DFT results

1. Ga2AlSb3 [P3m1]: DFT-LDA atomic volume 27.9 Å3/atom
2. zinc-blende silicon carbide, -3% uniaxial deformation along [001], cell otherwise fixed: hybrid DFT (HSE06) theoretical direct band gap 5.775 eV [lab value: unstrained SiC (cubic, F-43m): smallest direct gap = 6.0 eV (300 K)]
3. TaTiAl2 [P4/mmm], 1 + 1 superlattice: DFT (PBEsol) electronic DOS in a window of about ±0.4 eV centered on the Fermi energy 0.678 states/eV per atom, Voigt–Reuss–Hill shear modulus 70.51 GPa, isotropic Young's modulus in the Voigt–Reuss–Hill (VRH) scheme 181.5 GPa, elastic modulus C11 287.9 GPa, elastic modulus C12 52.56 GPa, elastic modulus C13 98.19 GPa
4. ordered Sc0.5In0.5N [R-3m]: DFT (PBEsol) formation energy per atom -0.94 eV/atom
5. L12 TaIr3: SCAN atomic volume 14.3 Å3/atom [lab value: volume = 14.67 Å³/atom (diffraction)]
6. Na2BrF [P4/mmm]: DFT (PBEsol) B_0 27 GPa
7. Ni3Pb [Pm-3m]: DFT (PBEsol) crystallographic density D_x 12.07 g/cm3, ⟨d_NN⟩ 2.651 Å, lattice parameter along the a axis 3.750 Å, average distance from the Pb site to its 12 nearest neighbors 2.651 Å
8. cubic aluminum antimonide, +3% uniaxial deformation along [001], cell otherwise fixed: GW (G₀W₀@PBE) theoretical direct band gap 2.020 eV [lab value: unstrained AlSb (F-43m): smallest direct gap = 2.22 eV]
9. NiSi3P4 [I-42m], -4.5% biaxial strain in the (001) plane, other dimensions held: PET-OMat-S+D3(BJ) (machine-learned potential) energy difference ΔE with respect to the unstrained lattice 58.86 meV per atom, average in-plane stress (tensile positive) -13.53 GPa
10. InB2N2P [P3m1]: MACE-MPA-0 (machine-learned potential) atomic volume 10.9 Å3/atom
11. epsilon-hafnium dihydride [I4/mmm], -1.6% isotropic strain within the (001) plane: DFT (r2SCAN) electronic DOS in a window of about ±0.2 eV centered on the Fermi energy 0.202 states/eV per atom, average electron speed at the Fermi level 4.353 10⁵ m/s, direction-averaged Drude plasma frequency 3.980 eV, ħω_p,ab 3.963 eV, ħω_p,c 4.012 eV, direction-averaged resistivity scaling figure of merit (ρ_0λ) 17.90 10⁻¹⁶ Ω m²
12. delafossite CuAlO2 [R-3m], at 8 GPa: DFT (PBEsol) (remark: doubtful) linear thermal expansion coefficient parallel to the c axis at 300 K 0.518 ppm/K [lab value: CuAlO2 (delafossite, R-3m) at ambient pressure: linear thermal expansion coefficient = 4.1 10⁻⁶/K (along c, 298 to 1273 K)]